Simulation summary

Al2 As2 In1 P1 (space group P3m1) by HSE06 => calculated electronic band gap 1.61 eV
Ba2 S3 Sr1 (space group P-3m1) by EV93 => calculated electronic band gap 2.83 eV
Ba1 Co1 Fe1 P2 (space group I-4m2) by HSE12s => calculated electronic band gap 0.00 eV
Bi1 O1 S2 Sb1 (space group P4/nmm) by HISS+SOC => calculated electronic band gap 0.47 eV
ordered Ga0.5Al0.5N (space group P4/nmm), at 2.5 GPa by SCAN0 => calculated electronic band gap 4.60 eV
Al1 Ba1 Ga1 Se4 (space group Ama2), -1.5% axial strain in the [001] direction by r²SCAN => calculated electronic band gap 2.87 eV
CuAu-ordered InGaP2 (space group P-4m2) by HSE06 => calculated electronic band gap 1.80 eV; vs experiment: InGaP2 (alloy, F-43m): band gap = 1.9 eV (295 K)
Ti2SnPtSe8 (space group P2/m) by r2SCAN+D3(BJ) => calculated electronic band gap 0.00 eV
Zn2Hg2Se3Te (space group P3m1), on the lattice of Cd2Hg2Se3Te by N12-SX => calculated electronic band gap 0.29 eV
Hg6 Mg1 Te7 (space group R3m), uniaxial strain ∥ [0001]: +1.6%, transverse dimensions constant by LDA => calculated electronic band gap 0.00 eV
CaSc2O4 (space group Fd-3m) by revM06 => calculated electronic band gap 7.66 eV
stishovite (SiO2) (space group P42/mnm), -3% uniaxial strain along [100], other dimensions held by HSE06 => calculated electronic band gap 8.14 eV; vs experiment: unstrained SiO2 (P42/mnm): optical gap = 8.75 eV (single crystal, 290 K, optical absorption threshold)